{"formula": "CaNb2O6", "sg": "Pbcn", "xc": "HSEsol", "calculated band gap [eV]": 5.40}
{"formula": "roquesite (CuInS₂)", "xc": "MS2", "vL [km s⁻¹]": 4.72, "transverse sound velocity [km s⁻¹]": 2.30, "Debye temperature [K]": 275, "measured": "Debye temperature 264 K (bulk)"}
{"formula": "Ti2AlN", "sg": "P63/mmc", "xc": "HSE06", "a-axis length [Å]": 2.961, "unit cell dimension c [Å]": 13.566, "measured": "a = 2.989, c = 13.615 Å (powder, XRD)"}
{"formula": "CsCl-type TiOs", "xc": "r2SCAN", "cohesive energy E_coh [eV/atom]": 7.17}
{"formula": "BaGa₄Se₇", "sg": "Pc", "xc": "HSE06", "formation energy from the elements [eV/atom]": -1.02}
{"formula": "L12 Pd₃Pb", "xc": "OFR2", "a-axis length [Å]": 4.046, "measured": "a = 4.021 Å (Cu3Au type, alloy in Pd3Pb + Pd3Pb2 two-phase field, X-ray diffraction)"}
{"formula": "iron pyrite (FeS₂)", "xc": "rVV10", "vL [km s⁻¹]": 7.97, "transverse sound velocity [km s⁻¹]": 5.05, "Debye temperature [K]": 688, "measured": "longitudinal speed of sound 8.4 km/s (pyrite), transverse speed of sound 5.18 km/s (pyrite), Debye temperature 645 K (pyrite, calorimetric)"}
{"formula": "NaBa₄Sb₃O₁₂", "sg": "Im-3m", "xc": "r²SCAN+D3", "V/N [Å3/atom]": 14.1, "measured": "volume 14.18 Å³/atom (298 K, diffraction)"}
{"formula": "cotunnite-type BaH₂", "xc": "SCAN", "calculated Eg (direct) [eV]": 3.84}
{"formula": "Rb2ZrF6", "sg": "P-3m1", "xc": "RPBE", "V/N [Å3/atom]": 20.8, "measured": "volume 17.60 Å³/atom (diffraction)"}
{"formula": "B2 NiAl", "sg": "Pm-3m", "xc": "r²SCAN+D4", "incompressibility [GPa]": 182, "measured": "bulk modulus 166 GPa"}
{"formula": "alpha-CaB₄O₇", "xc": "r2SCAN", "a-axis length [Å]": 7.813, "b [Å]": 9.883, "unit cell dimension c [Å]": 14.396}
{"formula": "CsGdCdSe₃", "sg": "Cmcm", "xc": "PBE0", "formation energy from the elements [eV/atom]": -1.55}
{"formula": "wurtzite GaN", "sg": "P63mc", "xc": "PBE", "highest zone-centre mode frequency (LO/TO splitting included) [cm⁻¹]": 696, "measured": "zone-centre LO phonon 736 cm⁻¹ (wurtzite, polar optical phonon)"}
{"formula": "1T-TiSe₂", "xc": "vdW-DF3-opt2", "formation energy from the elements [eV/atom]": -1.15}
{"formula": "spinel Ni₃S₄", "xc": "PET-OMat (a learned potential that was trained on PBE), at its own relaxed structure and not DFT's", "V/N [Å3/atom]": 15.0, "measured": "volume 16.05 Å³/atom (diffraction)"}